First-principles data

DFT-PBEsol predicts that Ba2Pt (space group P-3m1) has an electrical resistivity at 300 K of 23 uOhm cm.

DFT-PBE predicts that LiAuSb (space group F-43m) has a cell volume per atom of 22 Å3/atom.

DFT-r2SCAN predicts that Rb3BaHTe2 (space group I4mm) has a theoretical VBM–CBM gap of 2.3 eV.

PBEsol, from the optical spectrum gives MgPtGe (space group Pnma) (wavelength: 633, thickness: 10) a Drude plasma frequency of 4.92 eV.

DFT-r2SCAN gives KC8 (space group Fmmm) a highest Γ-point phonon frequency without LO–TO splitting of 1368 cm^-1, a wavenumber of the softest optical phonon of 74 cm^-1 and a root-mean-square vibrational frequency of 921 cm^-1. Experiment gives KC8 (Fddd) a highest zone-centre phonon of 1522 cm⁻¹ (Raman).

DFT-r2SCAN gives NbFeAs (space group F-43m) a cell volume per atom of 15 Å3/atom.

DFT-PBE predicts that Th2Pt2Te (space group I4/mmm) has a ρ_calc of 12.41 g/cm³, an energy relative to competing phases of 184 meV atom⁻¹, a cohesive energy (E_coh) of 6.25 eV/atom and an electronic DOS g(EF) of 0.75 per eV per atom.

r2SCAN+rVV10 gives AgAl4 (space group P6_3/mmc) (wavelength: 633, thickness: 10) a smallest eigenvalue of the plasma frequency tensor of 7.63 eV, a reflectivity at 633 nm of 84 %, a −Re(ε)/Im(ε) at a wavelength of 633 nm of 1.31, a L* of 94, a redness (a*) of -1 and a color coordinate b* of -1.

r2SCAN with independent particles and HSE06's gap predicts that NbSe2Cl2 (space group C2/m) (gap: HSE06, wavelength: 589, thickness: 500) has a variation of the optical absorption onset with polarisation of 0.79 eV, an α(589 nm) of 1.18 per μm, a maximum theoretical power conversion efficiency (PCE) of a solar absorber layer 500 nm thick of 18.7 % and an IPA optical dielectric constant of 6.21.

GW (G0W0@r2SCAN) gives MgB4 (space group Pnma) a theoretical VBM–CBM gap of 0.8 eV.

r2SCAN+rVV10 gives GeClF (space group P2_1/c) a ρ_calc of 3.34 g/cm³, an energy relative to competing phases of 16 meV atom⁻¹ and a cohesive energy (E_coh) of 3.66 eV/atom.

DFT-r2SCAN predicts that Chevrel phase InMo6Se8 (space group R-3) has a net magnetic moment μ of 0.0 μB/atom.